Simulation summary

r2SCAN+rVV10 predicts that Ba4 Se1 Te3 (Cmmm) (remark: without LO-TO splitting) has an ω_max(Γ) of 124 cm^-1.

r²SCAN predicts that bismuth magnesium oxide (Bi4MgO8) (P-1) (remark: without LO-TO splitting) has an ω_max(Γ) of 557 cm^-1.

r²SCAN gives Na1 O8 S2 Y1 (P2_1/m) (remark: without LO-TO splitting) an ω_max(Γ) of 1288 cm^-1.

r²SCAN predicts that O13 Te6 Zn1 (R-3) (remark: without LO-TO splitting) has an ω_max(Γ) of 781 cm^-1.

r2SCAN+U predicts that Ni5O8 (R-3m) (remark: without LO-TO splitting) has an ω_max(Γ) of 660 cm^-1.

r2SCAN+U predicts that F5 O1 V2 (P1) (remark: without LO-TO splitting) has an ω_max(Γ) of 831 cm^-1.

r2SCAN+rVV10 predicts that C16H18Cs2N4O12V2 (P-1) (remark: without LO-TO splitting) has an ω_max(Γ) of 3554 cm^-1.

r²SCAN gives Ba2 Cu2 Eu2 O11 Ti2 (P4/mmm) (remark: has imaginary modes; without LO-TO splitting) an ω_max(Γ) of 713 cm^-1.

r²SCAN predicts that calcium tantalum oxide (Ca2Ta2O7) (C2/m) (remark: without LO-TO splitting) has an ω_max(Γ) of 906 cm^-1.

r²SCAN predicts that chromium nitride (CrN) (P6_3/mmc) (remark: without LO-TO splitting) has an ω_max(Γ) of 661 cm^-1. In the lab, CrN (Fm-3m) shows a highest zone-centre phonon of 403 cm⁻¹ (film, 300 K, far-infrared ellipsometry).

r²SCAN gives lanthanum ruthenium boride (La3Ru8B6) (Fmmm) (remark: has imaginary modes; without LO-TO splitting) an ω_max(Γ) of 635 cm^-1.

r²SCAN gives bismuth iridium oxide (Bi3IrO7) (Cmcm) (remark: has imaginary modes; without LO-TO splitting) an ω_max(Γ) of 677 cm^-1.

r2SCAN+rVV10 gives Rb2AgHg2Cl8 (C2/m) (remark: without LO-TO splitting) an ω_max(Γ) of 343 cm^-1.

r²SCAN gives Cl4 H2 O2 Rb2 Se1 (Cmc2_1) (remark: without LO-TO splitting) an ω_max(Γ) of 3804 cm^-1.

r²SCAN gives Ag1 S4 Sb1 Sc1 (Imma) (remark: has imaginary modes; without LO-TO splitting) an ω_max(Γ) of 344 cm^-1.

r²SCAN gives Ba2 O6 Se1 Sr1 (Fm-3m) (remark: without LO-TO splitting) an ω_max(Γ) of 725 cm^-1.